First-principles data

Within GGA-PBEsol, fluorite-type lanthanum dihydride (+2% biaxial strain in the (001) plane) is found to have a mean density of states in a window of roughly ±0.2 eV centred on E_F of 0.325 states/eV per atom, a mean Fermi velocity ⟨v_F⟩ of 4.990 10⁵ m/s, a ħω_p (directional average) of 3.891 eV, an in-plane Drude plasma frequency of 3.809 eV, an ω_p ∥ c of 4.049 eV and a direction-averaged ρλ of 16.95 10⁻¹⁶ Ω m². As measured, LaH2 (Fm-3m) has a plasma energy of 3.88 eV (film, ellipsometry).
RuAl (ruthenium aluminide) (P3m1) was studied in PW91, where its mean density of states in a window of roughly ±0.2 eV centred on E_F equals 0.592 states/eV per atom and its mean Fermi velocity ⟨v_F⟩ equals 3.651 10⁵ m/s.
C2HfMoW (R3m) was studied in r²SCAN+SOC, where its mean density of states in a window of roughly ±0.2 eV centred on E_F equals 0.633 states/eV per atom.
Within r²SCAN, MoN2Nb (Imm2) is found to have a mean density of states in a window of roughly ±0.2 eV centred on E_F of 0.359 states/eV per atom, a mean Fermi velocity ⟨v_F⟩ of 4.894 10⁵ m/s, a G_Hill of 211.9 GPa, an E_VRH of 528.8 GPa, a ħω_p (directional average) of 4.838 eV and a direction-averaged ρλ of 10.99 10⁻¹⁶ Ω m².
C4HfTa3 (P4/mmm) was studied in GGA-PBE, where its mean density of states in a window of roughly ±0.2 eV centred on E_F equals 0.308 states/eV per atom.
Ag4Sc (I4/m) was studied in r²SCAN, where its mean density of states in a window of roughly ±0.2 eV centred on E_F equals 0.333 states/eV per atom.
GaNbRhRu (P4mm) was studied in r²SCAN+D3(BJ), where its mean density of states in a window of roughly ±0.2 eV centred on E_F equals 0.627 states/eV per atom and its mean Fermi velocity ⟨v_F⟩ equals 4.092 10⁵ m/s.
Ti3Pt (Pm-3n) was studied in LAK, where its mean density of states in a window of roughly ±0.2 eV centred on E_F equals 1.135 states/eV per atom.
Within optB88-vdW, Mo3Ti2 (R-3m) is found to have a mean density of states in a window of roughly ±0.2 eV centred on E_F of 0.953 states/eV per atom.
Within GGA-PBE, C2TiV (P4/mmm) (on the lattice of TiNbC2) is found to have a mean density of states in a window of roughly ±0.2 eV centred on E_F of 0.497 states/eV per atom and a mean Fermi velocity ⟨v_F⟩ of 3.870 10⁵ m/s.
Within GGA-PBE, delta′-LiAl3 (Pm-3m) (on the lattice of ScAl3) is found to have a mean density of states in a window of roughly ±0.2 eV centred on E_F of 0.339 states/eV per atom and a mean Fermi velocity ⟨v_F⟩ of 11.50 10⁵ m/s.
Ca2N (dicalcium nitride) (R-3m) was studied in LDA, where its mean density of states in a window of roughly ±0.2 eV centred on E_F equals 0.299 states/eV per atom and its mean Fermi velocity ⟨v_F⟩ equals 4.553 10⁵ m/s.
L12 scandium trialuminide (at 20 GPa) was studied in GGA-PBE, where its mean density of states in a window of roughly ±0.2 eV centred on E_F equals 0.264 states/eV per atom and its mean Fermi velocity ⟨v_F⟩ equals 8.538 10⁵ m/s.
Within LDA, 3C-silver (at 15 GPa) is found to have a mean density of states in a window of roughly ±0.2 eV centred on E_F of 0.246 states/eV per atom, a mean Fermi velocity ⟨v_F⟩ of 14.65 10⁵ m/s, a ħω_p (directional average) of 9.595 eV and a direction-averaged ρλ of 7.891 10⁻¹⁶ Ω m². Experimentally, Ag (Fm-3m) at ambient pressure has a plasma energy of 9 eV (approximate, Drude plasma energy).
Within GGA-PBEsol, rock salt titanium nitride (at 1.5 GPa) is found to have a mean density of states in a window of roughly ±0.2 eV centred on E_F of 0.401 states/eV per atom, a mean Fermi velocity ⟨v_F⟩ of 7.345 10⁵ m/s, a ħω_p (directional average) of 7.947 eV and a direction-averaged ρλ of 5.942 10⁻¹⁶ Ω m². When TiN (Fm-3m) at ambient pressure is measured, the plasma energy is 7 eV.
Within LDA, B20 rhenium monosilicide is found to have a mean density of states in a window of roughly ±0.2 eV centred on E_F of 0.637 states/eV per atom.